Simulation summary

| compound | symmetry | system | expt. | method | remark | result |
|---|---|---|---|---|---|---|
| GeSi2N4 | Imma | O substitutional on N (ON) (next to 1 Ge and 3 Si), 1 in 16 | - | r2SCAN | - | substitutional energy -0.4 eV |
| WMoSe4 | C2/m | - | WMoSe4 (alloy, P63/mmc): smallest direct gap 1.56 eV (optical absorption at room temperature) | HSE06@PBE | - | computed min. direct gap 1.660 eV |
| MgPbO2 | P4/nmm | - | - | PBE | - | volume per atom 15 Å^3/atom |
| wurtzite ZnSe | - | Cl substitutional on Se (ClSe), 1 in 18 | - | PBEsol | - | unit-cell parameter a 4.004 Å; cell parameter along the c axis 6.554 Å; mean dopant–neighbour distance over the 4 closest atoms 2.571 Å; relative change in volume per atom 1.290 % |
| WMo2O9 | Cmmm | - | - | PBEsol | - | E_form -2.0 eV per atom |
| PdFeMnSi | - | (110) thin film, about 8 Å thick, with Cr for the outermost Fe | - | r2SCAN | - | near-Fermi-level density of states (DOS, window half-width ≈ 0.2 eV) 0.510 states/eV per atom; spin polarisation of the electronic states near the Fermi level -2.16 %; maximum local spin moment 4.028 Bohr magnetons |
| Ga3CaSr2Ge3H3 | R3 | - | - | SevenNet-0+D3(BJ) (machine-learned potential) | - | isotropic aggregate V_S 1.803 km/s; Debye temperature from elastic wave velocities 230.0 K |
| (110)-oriented MoWGeSi3 surface | P4mm | 6.8 Å film | - | PBEsol | - | mean nearest-neighbour distance 2.538 Å; film thickness t from the outermost nuclear positions 4.988 Å; minimum distance between any two atoms 2.492 Å |
| CdIn | Cmmm | (010) surface, 11.8 Å film | - | PET-MAD-S 1.6 (machine-learned potential) | - | surface energy γ 0.5 J/m^2 |
| AlTi2N MAX phase | - | Zn substitutional on Al (ZnAl), 12.5% Zn | - | PBEsol | - | near-Fermi-level density of states (DOS, window half-width ≈ 0.4 eV) 0.448 states/eV per atom |
| Ni2MgP | Pnma | - | - | PBEsol | - | volume per atom 12 Å^3/atom |
| MoMnBa2O6 | Fm-3m | N substitutional on O (NO), 4.17% N | - | PBEsol | doubtful: the moment doesn't fit the electron count, so bands are partly filled on this k-mesh | net magnetic moment of the simulation cell (spin only) 15.43 Bohr magnetons; maximum local spin moment 3.731 Bohr magnetons |
| B3 AlP | - | neutral P vacancy (VP), 32-atom cell | - | PBE | - | net magnetic moment of the simulation cell (spin only) 0.999 Bohr magnetons; maximum local spin moment 0.037 Bohr magnetons |
| SnSi3O8 | Cmmm | As substitutional on O (AsO) (next to 3 Si), 1 in 32 | - | revPBE+D3(BJ) | - | net magnetic moment of the simulation cell (spin only) 1 Bohr magnetons; maximum local spin moment 1.090 Bohr magnetons |
| Ga4Sr | I4/mmm | Cd substitutional on Ga (CdGa) (4-fold site), 12.5% Cd | - | PBEsol | - | unit-cell parameter a 4.400 Å; cell parameter along the c axis 10.87 Å |
| PbSb2Te4 | R-3m | - | - | HSE06 | - | computed min. direct gap 0.427 eV |
| ScB2AlN4 | P3m1 | - | - | optB86b-vdW | - | computed band gap 1.9 eV |
| (110)-oriented chalcopyrite GaCuSe2 surface | - | 7.9 Å film | - | PBEsol | - | mean nearest-neighbour distance 2.361 Å; film thickness t from the outermost nuclear positions 6.671 Å; minimum distance between any two atoms 2.309 Å |
| (100)-oriented NiPtSi2 surface | Pmn2_1 | 3.5 Å film | - | r2SCAN+rVV10 | - | computed band gap 0.0 eV |
| Al2Ga3AsSb4 | Imm2 | - | - | PET-OMAD-S (machine-learned potential) | - | volume per atom 28 Å^3/atom |
| MgAgSb | F-43m | - | MgAgSb (I-4c2): band gap 0.16 eV (estimate from experiment) | PBEsol | - | computed band gap 0.0 eV |
| orthorhombic GeS | Pnma | sheet, 2 layers | GeS (orthorhombic (GeS-type, Pnma)): ionisation energy 5.7 eV (photoemission) | LDA | - | IP 4.8 eV |
| MgCdSSe | R3m | - | - | PET-MAD-S 1.6 (machine-learned potential) | - | volume per atom 26 Å^3/atom |
| ZrPtGe | F-43m | (110) surface, 6.5 Å film | - | PBEsol | - | surface energy γ 2.1 J/m^2 |